Formula, Symmetry, experiment, Theory, Remark, Result
C26H26Cl2N2S3, P-1, -, rVV10, -, ρ_calc 1.433 g/cm³; average nearest-neighbor distance 1.206 Å; cell parameter a 8.449 Å; lattice constant b 12.82 Å; c-axis length 13.05 Å; average first-shell bond length around the Cl site 1.726 Å
double perovskite Ba2MnWO6, -, a = 8.203 Å (X-ray powder diffraction), DFT (r2SCAN), not the ground state, ρ_calc 7.305 g/cm³; average nearest-neighbor distance 2.153 Å; cell parameter a 8.214 Å; average distance from the W site to its 6 nearest neighbors 1.935 Å
Mn2CrSe6, "C2/m, No. 12", -, rev-vdW-DF2, -, "ρ_calc 5.870 g/cm³; average nearest-neighbor distance 2.463 Å; cell parameter a 12.79 Å; lattice constant b 3.505 Å; c-axis length 8.275 Å; ∠(a, c) of the conventional cell 104.2 degrees"
Mo3Se2S2, C2/m, -, DFT (r2SCAN), -, "ρ_calc 6.848 g/cm³; average nearest-neighbor distance 2.425 Å; cell parameter a 13.51 Å; lattice constant b 3.277 Å; c-axis length 6.223 Å; ∠(a, c) of the conventional cell 116.1 degrees"
Ti3Mo, "Imma, No. 74", -, DFT (r2SCAN), -, ρ_calc 6.020 g/cm³; average nearest-neighbor distance 2.724 Å; cell parameter a 6.487 Å; lattice constant b 6.605 Å; c-axis length 6.168 Å; shortest Mo–X distance (X any atom) 2.700 Å
Be2Cd3Se3Te2, "R3m, No. 160", -, DFT (r2SCAN), -, ρ_calc 5.341 g/cm³; average nearest-neighbor distance 2.458 Å; cell parameter a 4.182 Å; c-axis length 52.18 Å; average distance from the Be site to its 4 nearest neighbors 2.434 Å
Cr2ZrTi2CO4, "Imm2, No. 44", -, DFT (r2SCAN), doubtful, ρ_calc 5.896 g/cm³; average nearest-neighbor distance 2.128 Å; cell parameter a 2.983 Å; lattice constant b 4.310 Å; c-axis length 16.08 Å; average distance from the O site to its 6 nearest neighbors 2.209 Å
Sc2Sb4O8BrCl, "I4/mmm, No. 139", -, DFT (r2SCAN), -, ρ_calc 5.663 g/cm³; average nearest-neighbor distance 2.297 Å; cell parameter a 5.217 Å; c-axis length 17.68 Å; average distance from the Sc site to its 8 nearest neighbors 2.253 Å
Ag3Ba2SrAsSb2, "Amm2, No. 38", -, DFT (r2SCAN), -, ρ_calc 6.473 g/cm³; average nearest-neighbor distance 3.046 Å; cell parameter a 4.856 Å; lattice constant b 13.51 Å; c-axis length 7.856 Å; average distance from the Ag site to its 12 nearest neighbors 3.394 Å
Co3Al, P4/mmm, -, DFT (PBEsol), -, ρ_calc 7.734 g/cm³; average nearest-neighbor distance 2.422 Å; cell parameter a 3.929 Å; c-axis length 2.834 Å; average distance from the Co site to its 12 nearest neighbors 2.541 Å
Nb3Al2Mo4, "P-3m1, No. 164", -, DFT (r2SCAN), -, ρ_calc 8.078 g/cm³; average nearest-neighbor distance 2.645 Å; cell parameter a 4.534 Å; c-axis length 8.274 Å; average distance from the Al site to its 14 nearest neighbors 2.955 Å
BaSiBr6, "Fm-3m, No. 225", -, hybrid DFT (HSE06), -, ρ_calc 3.080 g/cm³; average nearest-neighbor distance 2.493 Å; cell parameter a 11.16 Å; average first-shell bond length around the Br site 2.394 Å